PBEsol on HSE06 bands with spin–orbit coupling run on B2NP (Amm2), -1.5% uniaxial strain along [100] (remark: doubtful) finished: mean mobility of electrons over crystal directions at 300 K = 342.9 cm²/(V s), electron mobility parallel to the applied stress at 300 K = 407.0 cm²/(V s), mean transverse electron mobility (⊥ to the loading axis, 300 K) = 310.8 cm²/(V s), isotropically averaged hole mobility (T = 300 K) = 804.2 cm²/(V s), μ_p (∥ stress, 300 K) = 193.6 cm²/(V s), average μ_h normal to the stress axis at 300 K = 1110 cm²/(V s)
PBEsol on HSE06 bands with spin–orbit coupling run on AlBN2 (P3m1) finished: mean mobility of electrons over crystal directions at 300 K = 134.2 cm²/(V s), electron mobility in the ab plane at 300 K = 95.81 cm²/(V s), electron mobility parallel to c at 300 K = 211.0 cm²/(V s), electron mobility at 300 K averaged over directions in the strained plane = 153.4 cm²/(V s), cross-plane electron mobility (normal to the strained plane, 300 K) = 95.81 cm²/(V s)
PBEsol on HSE06 bands with spin–orbit coupling run on zinc-blende gallium antimonide, +0.75% biaxial strain in the (110) plane finished: mean mobility of electrons over crystal directions at 300 K = 39510 cm²/(V s), electron mobility at 300 K averaged over directions in the strained plane = 39020 cm²/(V s), cross-plane electron mobility (normal to the strained plane, 300 K) = 40490 cm²/(V s), isotropically averaged hole mobility (T = 300 K) = 1551 cm²/(V s), in-plane averaged hole mobility μ_h (strained plane, T = 300 K) = 899.3 cm²/(V s), 300 K hole mobility in the direction normal to the strained plane = 2856 cm²/(V s); vs experiment: unstrained GaSb (F-43m): hole mobility 680 cm²/(V s) (300 K, drift mobility, purest material); unstrained GaSb (cubic, F-43m): electron mobility 4000 cm²/(V s) (300 K)
PBEsol on HSE06 bands with spin–orbit coupling run on AlB3N4 (P-4m2), -1.5% biaxial strain in the (100) plane finished: mean mobility of electrons over crystal directions at 300 K = 387.8 cm²/(V s), electron mobility at 300 K averaged over directions in the strained plane = 430.4 cm²/(V s), cross-plane electron mobility (normal to the strained plane, 300 K) = 302.6 cm²/(V s), isotropically averaged hole mobility (T = 300 K) = 73.87 cm²/(V s), in-plane averaged hole mobility μ_h (strained plane, T = 300 K) = 103.3 cm²/(V s), 300 K hole mobility in the direction normal to the strained plane = 15.05 cm²/(V s)
PBEsol on HSE06 bands with spin–orbit coupling run on rutile SnO2 (P42/mnm), -1% biaxial strain in the (001) plane finished: mean mobility of electrons over crystal directions at 300 K = 326.0 cm²/(V s), electron mobility at 300 K averaged over directions in the strained plane = 277.6 cm²/(V s), cross-plane electron mobility (normal to the strained plane, 300 K) = 422.9 cm²/(V s); vs experiment: unstrained SnO2 (P42/mnm): electron mobility 240 cm²/(V s) (single crystal, 295 K, Hall mobility, Hall effect)
PBEsol on HSE06 bands with spin–orbit coupling run on beryllium telluride (BeTe) (F-43m), +1.6% biaxial strain in the (001) plane finished: mean mobility of electrons over crystal directions at 300 K = 478.0 cm²/(V s), electron mobility at 300 K averaged over directions in the strained plane = 645.6 cm²/(V s), cross-plane electron mobility (normal to the strained plane, 300 K) = 142.8 cm²/(V s), isotropically averaged hole mobility (T = 300 K) = 835.8 cm²/(V s), in-plane averaged hole mobility μ_h (strained plane, T = 300 K) = 793.1 cm²/(V s), 300 K hole mobility in the direction normal to the strained plane = 921.2 cm²/(V s); vs experiment: unstrained BeTe (zincblende, F-43m): hole mobility 20 cm²/(V s) (298 K)
PBEsol on HSE06 bands with spin–orbit coupling run on cubic zinc telluride, at 1 GPa finished: mean mobility of electrons over crystal directions at 300 K = 1474 cm²/(V s), isotropically averaged hole mobility (T = 300 K) = 185.7 cm²/(V s); vs experiment: ZnTe (F-43m) at ambient pressure: electron mobility 340 cm²/(V s) (298 K); ZnTe (zinc blende, F-43m) at ambient pressure: hole mobility 100 cm²/(V s) (approximate)
PBEsol on HSE06 bands with spin–orbit coupling run on sphalerite-type cadmium telluride, -2% biaxial strain in the (001) plane finished: mean mobility of electrons over crystal directions at 300 K = 1330 cm²/(V s), electron mobility at 300 K averaged over directions in the strained plane = 1335 cm²/(V s), cross-plane electron mobility (normal to the strained plane, 300 K) = 1321 cm²/(V s), isotropically averaged hole mobility (T = 300 K) = 160.9 cm²/(V s), in-plane averaged hole mobility μ_h (strained plane, T = 300 K) = 182.0 cm²/(V s), 300 K hole mobility in the direction normal to the strained plane = 118.7 cm²/(V s); vs experiment: unstrained CdTe (F-43m): electron mobility 1000 cm²/(V s) (298 K), hole mobility 100 cm²/(V s) (maximum value)
PBEsol on HSE06 bands with spin–orbit coupling run on InBN2 (P-4m2), +1% biaxial strain in the (001) plane finished: mean mobility of electrons over crystal directions at 300 K = 689.5 cm²/(V s), electron mobility at 300 K averaged over directions in the strained plane = 713.9 cm²/(V s), cross-plane electron mobility (normal to the strained plane, 300 K) = 640.8 cm²/(V s), isotropically averaged hole mobility (T = 300 K) = 85.22 cm²/(V s), in-plane averaged hole mobility μ_h (strained plane, T = 300 K) = 87.84 cm²/(V s), 300 K hole mobility in the direction normal to the strained plane = 79.97 cm²/(V s)
PBEsol on HSE06 bands with spin–orbit coupling run on rutile germanium dioxide (P42/mnm), started as rutile finished: mean mobility of electrons over crystal directions at 300 K = 395.7 cm²/(V s), electron mobility in the ab plane at 300 K = 346.7 cm²/(V s), electron mobility parallel to c at 300 K = 493.7 cm²/(V s)
PBEsol on HSE06 bands with spin–orbit coupling run on ZnBeS2 (P-4m2), -3.6% uniaxial strain along [001] (remark: doubtful) finished: mean mobility of electrons over crystal directions at 300 K = 100.4 cm²/(V s), electron mobility parallel to the applied stress at 300 K = 47.60 cm²/(V s), mean transverse electron mobility (⊥ to the loading axis, 300 K) = 126.9 cm²/(V s), isotropically averaged hole mobility (T = 300 K) = 86.69 cm²/(V s), μ_p (∥ stress, 300 K) = 87.61 cm²/(V s), average μ_h normal to the stress axis at 300 K = 86.23 cm²/(V s)
PBEsol on HSE06 bands with spin–orbit coupling run on AlBP2 (P-4m2) finished: mean mobility of electrons over crystal directions at 300 K = 249.3 cm²/(V s), electron mobility in the ab plane at 300 K = 220.3 cm²/(V s), isotropically averaged hole mobility (T = 300 K) = 399.2 cm²/(V s), hole mobility in the ab plane at 300 K = 405.3 cm²/(V s)
PBEsol on HSE06 bands with spin–orbit coupling run on hexagonal zinc sulfide finished: mean mobility of electrons over crystal directions at 300 K = 457.6 cm²/(V s), electron mobility in the ab plane at 300 K = 451.1 cm²/(V s), electron mobility parallel to c at 300 K = 470.5 cm²/(V s), electron mobility at 300 K averaged over directions in the strained plane = 451.1 cm²/(V s), cross-plane electron mobility (normal to the strained plane, 300 K) = 470.5 cm²/(V s), isotropically averaged hole mobility (T = 300 K) = 40.90 cm²/(V s); vs experiment: ZnS (phase not stated): electron mobility 165 cm²/(V s) (300 K, undoped); ZnS (wurtzite, P63mc): electron mobility 165 cm²/(V s) (along c, drift mobility); ZnS (α, wurtzite, P63mc): electron mobility 165 cm²/(V s) (in the basal plane); ZnS (β, zincblende, F-43m): hole mobility 10 cm²/(V s)
PBEsol on HSE06 bands with spin–orbit coupling run on rock-salt magnesium oxide finished: mean mobility of electrons over crystal directions at 300 K = 295.0 cm²/(V s); vs experiment: electron mobility 10 cm²/(V s) (rocksalt, 300 K, Hall mobility)
PBEsol on HSE06 bands with spin–orbit coupling run on AlSrGeH (P3m1), +2% biaxial strain in the (0001) plane finished: mean mobility of electrons over crystal directions at 300 K = 237.4 cm²/(V s), electron mobility at 300 K averaged over directions in the strained plane = 313.3 cm²/(V s), cross-plane electron mobility (normal to the strained plane, 300 K) = 85.73 cm²/(V s), isotropically averaged hole mobility (T = 300 K) = 226.6 cm²/(V s), in-plane averaged hole mobility μ_h (strained plane, T = 300 K) = 258.9 cm²/(V s), 300 K hole mobility in the direction normal to the strained plane = 162.0 cm²/(V s)
PBEsol on HSE06 bands with spin–orbit coupling run on w-BN (P63mc) finished: mean mobility of electrons over crystal directions at 300 K = 2474 cm²/(V s), electron mobility in the ab plane at 300 K = 2263 cm²/(V s), electron mobility parallel to c at 300 K = 2896 cm²/(V s), electron mobility at 300 K averaged over directions in the strained plane = 2579 cm²/(V s), cross-plane electron mobility (normal to the strained plane, 300 K) = 2263 cm²/(V s), isotropically averaged hole mobility (T = 300 K) = 488.9 cm²/(V s); vs experiment: BN (F-43m): electron mobility 825 cm²/(V s) (295 K, Hall mobility, Hall effect); BN (cubic, F-43m): electron mobility 200 cm²/(V s) (300 K), hole mobility 500 cm²/(V s) (300 K)